| Compound | Space group | Case | Functional | Volume per atom [Å^3/atom] | observed |
|---|---|---|---|---|---|
| MgCd2Zn3O6 | Cm | at 15 GPa | PET-OMat-S+D3(BJ) (machine-learned potential) | 12.1 | - |
| Ca2YCP | P4/mmm | - | r²SCAN | 22.3 | - |
| Sc3InN4 | Pm-3m | at 15 GPa | r²SCAN | 11.0 | - |
| Mg2ZnO3 | I4/mmm | -1.6% uniaxial strain along [100] | rigid-ion Morse (force field) | 9.3 | - |
| CdZnS2 | Cm | -0.5% uniaxial strain along [001] | Stillinger-Weber (force field) | 22.1 | - |
| W | Im-3m | - | LDA | 15.4 | volume 15.85 Å³/atom (diffraction) |
| B2NP | P3m1 | - | PBE+D3(BJ) | 9.8 | - |
| ordered Ge0.5Si0.5C | P-6m2 | at 6 GPa | rev-vdW-DF2 | 13.1 | - |